Calculations on ordered Sn₁.₅Ge₁.₅C (R3m, No. 160) with PBEsol yield a cell volume per atom of 19 Å^3/atom.

Calculations on ordered Mo₀.₇₅W₀.₂₅O₃ (P1, No. 1) with PBEsol yield a cell volume per atom of 14 Å^3/atom.

With PBEsol, we obtain for La₄O₄TeS (Cmmm, No. 65) a cell volume per atom of 20 Å^3/atom.

Calculations on scheelite-type BaMoO4 (I41/a) with r²SCAN yield a cell volume per atom of 17 Å^3/atom. Experimentally, it has a volume of 16.67 Å³/atom (298 K, diffraction).

With PBEsol, we obtain for TiRhCu₂ (I4/mmm, No. 139) a cell volume per atom of 13 Å^3/atom.

With r²SCAN, we obtain for V₂Ta₃ (R-3m, No. 166) a cell volume per atom of 16 Å^3/atom.

With r²SCAN, we obtain for Sr3PtO4 (I4/mmm) a cell volume per atom of 16 Å^3/atom.

Calculations on SrO₄ (P2/m, No. 10) with PBEsol yield a cell volume per atom of 15 Å^3/atom.

With r2SCAN+rVV10, we obtain for Mg₂Zn₃CdSe₄Te₂ (Cm, No. 8) a cell volume per atom of 27 Å^3/atom.

With PBEsol, we obtain for MgSnPSb (I2₁2₁2₁, No. 24) a cell volume per atom of 29 Å^3/atom.

With MS-B86bl, we obtain for ordered Si₀.₅Ge₀.₅ (P-6m2, No. 187) a cell volume per atom of 22 Å^3/atom.

Calculations on W₂Mo (Cmmm, No. 65) with PBEsol yield a cell volume per atom of 16 Å^3/atom.